Calculated properties

Q: What does HSE06 give for CdO (P63/mmc)?
A: The calculated band-gap energy is 1.11 eV.
In experiments on CdO (Fm-3m), the optical gap is 2.5 eV.

Task: estimate the r²SCAN result for Cu5Ag3 (Cmmm).
Answer: calculated band-gap energy 0.00 eV

Task: estimate the r²SCAN result for TiZrSr2O6 (I4/m).
Answer: calculated band-gap energy 3.10 eV

Q: What does r²SCAN give for Au5In (R32)?
A: The calculated band-gap energy is 0.00 eV.

Q: What does vdW-DF2 give for the (001) surface of YRu4P2 (P42/mnm) (3.7 Å film)?
A: The calculated band-gap energy is 0.00 eV.

Task: estimate the r2SCAN+SOC result for a Ga2Nb2Hf(100) slab (P4/mbm) (17.5-Å-thick slab).
Answer: calculated band-gap energy 0.00 eV

Q: What does rev-vdW-DF2 give for a sheet of MnS2 (R-3m) (1 layer)?
A: The calculated band-gap energy is 0.00 eV.
In the lab, bulk MnS2 (Pa-3) shows a band gap of 2.0 eV (approximate value quoted from Zhou et al.).

Q: What does LAK give for a BiOsSe(100) slab (P21/c) (12.0-Å-thick slab)?
A: The calculated band-gap energy is 0.00 eV.